DFT results

DFT-LDA run on rhombohedral AlGaZnO4 (space group R3m), shear strain of +3.38% between the [11-20] and [1-100] directions finished: electron effective mass = 0.28 electron masses
r2SCAN meta-GGA run on BaHfSi3O9 (space group P-6c2), -0.8% biaxial strain in the (0001) plane finished: electron effective mass = 0.59 electron masses
PBE+U run on orthorhombic ReVO3F2 (space group Cmcm) finished: formation energy = -2.37 eV per atom
PBE+D3(BJ) run on SmSI-type HfNCl, +2.4% (0001) biaxial strain, out-of-plane dimension fixed finished: energy relative to the unstrained cell = 15.09 meV/atom, mean in-plane stress, positive in tension = 5.570 GPa
PET-OMat-S (machine-learned potential) run on MoS2, 2D sheet, strained +2% along both in-plane axes finished: energy relative to the unstrained cell = 8.139 meV/atom, mean in-plane stress, positive in tension = 2.019 N/m
DFT (PBE) run on trigonal TiTa2C3 (space group P-3m1) finished: volume = 10.9 Å³ per atom
DFT-LDA run on rhombohedral Ta2LiKO6 (space group R3) finished: computed smallest direct gap = 2.577 eV
r2SCAN meta-GGA run on orthorhombic GaAlAsBi (space group I2_12_12_1), under biaxial strain of +1% in the (001) plane finished: lattice constant a = 6.077 Å, lattice constant b = 6.083 Å, lattice constant c = 11.82 Å, density = 5.788 g/cm³, mean distance to the nearest neighbour = 2.551 Å, shortest distance from Al to its first shell of neighbours = 2.485 Å
DFT (PBEsol) run on cubic TiHfBiLiO6 (space group F-43m), at p = 3 GPa finished: volume = 12.1 Å³ per atom
DFT-LDA run on rhombohedral SnMgN2 (space group R3m) finished: elastic constant C44 = 45.88 GPa
PET-OMat-S (machine-learned potential) run on Cu2ZnSnS4 (space group I-4), +1.6% biaxial strain in the (001) plane finished: volume = 20.6 Å³ per atom; vs expt.: unstrained Cu2ZnSnS4 (I-4): volume = 20.02 Å³/atom (293 K, diffraction)
r2SCAN meta-GGA run on cubic SnO (space group F-43m) (remark: doubtful: it includes the strain energy of another functional's geometry) finished: formation energy = -0.80 eV per atom; vs expt.: SnO (P4/nmm): formation enthalpy = -286 kJ/mol, or -1.482 eV/atom (298 K)
SCAN run on wurtzite GaP (space group P6_3mc) (remark: doubtful: it includes the strain energy of another functional's geometry) finished: formation energy = -0.44 eV per atom; vs expt.: GaP (zincblende, F-43m): formation enthalpy = -102.5 kJ/mol, or -0.5312 eV/atom (300 K)
DFT (PBE) run on tetragonal Cd3F2Br4 (space group I4/mmm), at p = 4.5 GPa finished: volume = 27.8 Å³ per atom
DFT (PBE) run on orthorhombic PtRu3 (space group Imm2), +2.25% (001) biaxial strain, out-of-plane dimension fixed finished: density of states within about 0.2 eV of the Fermi level = 1.247 states/eV per atom, mean Fermi velocity = 3.493 10⁵ m/s, energy relative to the unstrained cell = 31.49 meV/atom, mean in-plane stress, positive in tension = 13.94 GPa
DFT (PBEsol) run on SiC (space group P3m1), +1.12% shear strain between [0001] and [1-100] finished: energy relative to the unstrained cell = 0.645 meV/atom, shear stress = 1.784 GPa
PET-OMat-S (machine-learned potential) run on vacancy-ordered double perovskite MoRb2Cl6 finished: formation energy = -1.62 eV per atom; vs expt.: formation enthalpy = -1479 kJ/mol (single crystal, 298 K)
DFT (PBEsol) run on Ge4NH4I, 2D sheet (remark: doubtful) finished: ionization energy = 4.63 eV
DFT (PBEsol) run on BaVO2S (space group Pmm2), +0.75% uniaxial strain along [010] finished: longest distance from S to its first shell of neighbours = 2.352 Å
B3LYP run on orthorhombic As2O3 (space group Pccn) finished: computed smallest direct gap = 4.493 eV; vs expt.: As2O3 (monoclinic, P21/c): band gap = 4.0 eV
WC run on WSSe, 2D sheet, strained +1.5% along both in-plane axes (remark: doubtful) finished: ionization energy = 5.75 eV
DFT (PBEsol) run on rhombohedral PtCoGe2Si2 (space group R-3m), lattice fixed to that of CoNiGe2Si2 finished: density of states within about 0.2 eV of the Fermi level = 0.186 states/eV per atom
DFT (PBEsol) run on monoclinic PtCo2Fe (space group C2/m) finished: density = 12.50 g/cm³, mean distance to the nearest neighbour = 2.508 Å, lattice constant a = 5.016 Å, lattice constant b = 8.477 Å, lattice constant c = 2.555 Å, β of the conventional cell = 115.6 °
Stillinger-Weber (force field) run on Cd4ZnTe5 (space group Cm), -1% biaxial strain in the (001) plane finished: energy relative to the unstrained cell = 1.507 meV/atom, mean in-plane stress, positive in tension = -0.744 GPa
DFT (PBEsol) run on tetragonal PtMnAs (space group P4_2/mmc), lattice fixed to that of MnPtSb finished: density of states within about 0.2 eV of the Fermi level = 0.445 states/eV per atom, spin polarisation near the Fermi level = -10.90 %, largest spin moment on one atom = 4.109 μB
DFT-LDA run on hexagonal MoWSe2Te2 (space group P-6m2) finished: electron effective mass = 0.70 electron masses
SevenNet-l3i5 (machine-learned potential) run on monoclinic ordered Ta0.25Nb0.75S2 (space group P2/m) finished: formation energy = -0.86 eV per atom
EAM (force field) run on NiAg (space group P4/mmm) (remark: without LO-TO splitting) finished: highest zone-center phonon = 223 cm⁻¹
PBE+D3(BJ) run on trigonal MoWS3Se (space group P3m1) finished: lowest optical phonon at the zone centre (negative if imaginary) = 33.19 cm⁻¹
DFT-LDA run on monoclinic Zn2MgO3 (space group Cm), under biaxial strain of -1.6% in the (001) plane finished: longest distance from O to its first shell of neighbours = 1.955 Å, strain normal to the (001) plane = 1.710 %
HSEsol run on monoclinic Sn5CdS6 (space group Pm) finished: computed band gap = 0.95 eV
DFT (PBEsol) run on FePd (space group Pm-3m), at 1.5 GPa (remark: not the ground state) finished: magnetic moment = 1.69 μB per atom; vs expt.: FePd (disordered fcc, Fm-3m) at ambient pressure: saturation moment per atom = 1.5 μB (298 K, atomically disordered)